Nb2WS2Se2Te2 in P3m1, #156 | r2SCAN+rVV10 | density ρ 6.837 g cm⁻³ | average nearest-neighbor distance ⟨d_NN⟩ 2.595 Å | length of lattice vector a 3.404 Å | unit cell dimension c 40.99 Å | average distance from the Nb site to its 6 nearest neighbors 2.677 Å
VRu2NbN4 in P3m1 | r2SCAN | density ρ 8.332 g cm⁻³ | average nearest-neighbor distance ⟨d_NN⟩ 2.046 Å | length of lattice vector a 2.857 Å | unit cell dimension c 11.34 Å | average distance from the Nb site to its 6 nearest neighbors 2.241 Å
Ta2WS2Se4 in Cm, #8 | r2SCAN+D3(BJ) | density ρ 8.252 g cm⁻³ | average nearest-neighbor distance ⟨d_NN⟩ 2.500 Å | length of lattice vector a 16.09 Å | b 3.360 Å | unit cell dimension c 7.417 Å | interaxial angle β in the conventional cell 111.7 deg
Cd2Pt2Mg3 in R-3m, #166 | r2SCAN | density ρ 8.576 g cm⁻³ | average nearest-neighbor distance ⟨d_NN⟩ 2.691 Å | length of lattice vector a 4.632 Å | unit cell dimension c 21.50 Å | average distance from the Cd site to its 10 nearest neighbors 2.928 Å
Pt6Te5S in R32 | PBEsol | density ρ 12.36 g cm⁻³ | average nearest-neighbor distance ⟨d_NN⟩ 2.725 Å | length of lattice vector a 7.192 Å | unit cell dimension c 16.57 Å | average distance from the Pt site to its 8 nearest neighbors 2.766 Å
Co7Fe in Fm-3m, #225, (001)-plane biaxial strain: -1% | PBEsol | density ρ 9.349 g cm⁻³ | average nearest-neighbor distance ⟨d_NN⟩ 2.432 Å | minimum first-shell distance around Fe 2.432 Å | d_max from Fe to its first coordination shell 2.459 Å | strain component in the direction normal to (001) 1.170 %
Ag2MgC2O6 in P-3, #147 | r2SCAN+rVV10 | density ρ 4.683 g cm⁻³ | average nearest-neighbor distance ⟨d_NN⟩ 1.550 Å | length of lattice vector a 5.062 Å | unit cell dimension c 5.753 Å | average distance from the Mg site to its 6 nearest neighbors 2.075 Å
BaAu2 in P6/mmm | PBEsol | density ρ 10.82 g cm⁻³ | length of lattice vector a 4.772 Å | unit cell dimension c 4.132 Å; vs experimental value: a = 4.804, c = 4.119 Å
BiTlTe in Pnma, #62 | PBEsol | density ρ 8.851 g cm⁻³ | average nearest-neighbor distance ⟨d_NN⟩ 3.061 Å | length of lattice vector a 19.71 Å | b 4.488 Å | unit cell dimension c 4.589 Å | average distance from the Tl site to its 4 nearest neighbors 3.347 Å
GaTlSSe in P3m1, #156 | rev-vdW-DF2 | density ρ 6.151 g cm⁻³ | average nearest-neighbor distance ⟨d_NN⟩ 2.551 Å | length of lattice vector a 3.881 Å | unit cell dimension c 7.971 Å | average distance from the Tl site to its 4 nearest neighbors 2.682 Å
LaRu2CP in Cmcm | PBEsol | density ρ 8.374 g cm⁻³ | average nearest-neighbor distance ⟨d_NN⟩ 2.154 Å | length of lattice vector a 3.923 Å | b 10.91 Å | unit cell dimension c 7.115 Å | average distance from the La site to its 4 nearest neighbors 2.701 Å
Ba2N6BrF in Pm, #6 | HSE06 | density ρ 3.855 g cm⁻³ | average nearest-neighbor distance ⟨d_NN⟩ 1.799 Å | length of lattice vector a 5.803 Å | b 4.273 Å | unit cell dimension c 7.955 Å | interaxial angle β in the conventional cell 92.26 deg
ScNd2NO3 in I4mm, #107 | PBEsol | density ρ 6.803 g cm⁻³ | average nearest-neighbor distance ⟨d_NN⟩ 2.083 Å | length of lattice vector a 3.933 Å | unit cell dimension c 12.48 Å | average distance from the Sc site to its 6 nearest neighbors 2.066 Å
Sn2TaS6 in R-3, #148 | r2SCAN+D3(BJ) | density ρ 4.984 g cm⁻³ | average nearest-neighbor distance ⟨d_NN⟩ 2.495 Å | length of lattice vector a 6.341 Å | unit cell dimension c 17.53 Å | average distance from the Ta site to its 6 nearest neighbors 2.468 Å
Ni2CuTi5 in P4_2/mmc, #131 | r2SCAN | density ρ 6.111 g cm⁻³ | average nearest-neighbor distance ⟨d_NN⟩ 2.632 Å | length of lattice vector a 6.131 Å | unit cell dimension c 6.075 Å
Zn2SSe in R3m, #160 | PBEsol | density ρ 4.827 g cm⁻³ | average nearest-neighbor distance ⟨d_NN⟩ 2.350 Å | length of lattice vector a 3.888 Å | unit cell dimension c 19.07 Å | shortest Zn–X distance (X any atom) 2.317 Å